Computed values

formula; space group; system; theory; remark; bulk modulus B0 [GPa]; experiment
LuAlSe3; C2/m; -; MACE-MPA-0 (machine-learned potential); -; 48; -
wurtzite zinc sulfide; -; -; GGA-PBEsol; -; 79; bulk modulus = 76 GPa (single crystal)
trigonal tellurium; P3_121; -; GGA-PBEsol; doubtful; 39; bulk modulus = 23 GPa (measurement temperature between 1 and 300 K)
rock-salt ZrC; Fm-3m; -; MACE-MPA-0 (machine-learned potential); -; 277; bulk modulus = 226 GPa (initial value from lattice parameter compression, shock-based marker pressure scale, high-pressure X-ray diffraction)
B20 ruthenium monosilicide; -; -; AM05; -; 240; -
Ta2V3CN4; P3m1; -; MACE-MPA-0 (machine-learned potential); -; 269; -
Cd4TeSe3; P-43m; on the lattice of Hg4TeSe3; PBEsol+D3; -; 50; -
TiVCN; P3m1; -; PET-OMat-S (machine-learned potential); -; 274; -
ζ′-Au5Sn; -; -; PET-MAD-S 1.6 (machine-learned potential); -; 109; -
gamma-nickel; -; -; revPBE; -; 182; bulk modulus = 183 GPa (fcc, polycrystal)
Pb6SnSe7; I4/mmm; -; GGA-PBE; -; 47; -
Cs2AuCuO4; Amm2; -; SevenNet-0 (machine-learned potential); -; 28; -
NaCl-type indium arsenide; -; -; PBE+D3(BJ); -; 70; bulk modulus = 40.6 GPa (rock-salt, high-pressure phase, extrapolated to zero pressure, EDXD)
AgAlPt3O8; R3m; -; MACE-MPA-0+D3(BJ) (machine-learned potential); -; 150; -
Sn3C2Ge; Imm2; -; PBE+D3; -; 82; -
In5BN6; Cm; -; GFN1-xTB (tight binding); -; 98; -
Li2Cr2CS; P4mm; -; MACE-MPA-0 (machine-learned potential); -; 54; -
MnZnS2; P-3m1; -; PET-OMat-S (machine-learned potential); not the ground state; 78; -
Pd; Fm-3m; -; vdW-DF2; -; 114; bulk modulus = 176 GPa (polycrystal)
pyrite-type iridium oxide; -; -; LDA; -; 352; -
GeSi9; I-4; -; GGA-PBEsol; -; 91; -
Nb; Im-3m; -; GGA-PBE; -; 171; bulk modulus = 170 GPa (bcc)
Li2TaSbO6; R3; -; GGA-PBEsol; -; 143; -
CdZnGa4O8; C2/m; -; SevenNet-0 (machine-learned potential); -; 174; -
Sn2NS; P4/mmm; -; GGA-PBEsol; -; 76; -
RuV2NbO8; C2/m; -; PET-OMat-S (machine-learned potential); -; 189; -
L12 Ni3Fe; -; -; GGA-PBE; -; 195; -
Cu2GeO2; C2/c; -; MACE-MPA-0 (machine-learned potential); -; 57; -
SnSi5; P3m1; -; PET-OMAD-S (machine-learned potential); -; 76; -
Ni2AuIn3; Cccm; -; SevenNet-l3i5 (machine-learned potential); -; 100; -
Pb2Sn2SeTe3; P4/mmm; -; MACE-MPA-0 (machine-learned potential); -; 39; -
Hf4TiCN4; R3m; -; SevenNet-0 (machine-learned potential); -; 264; -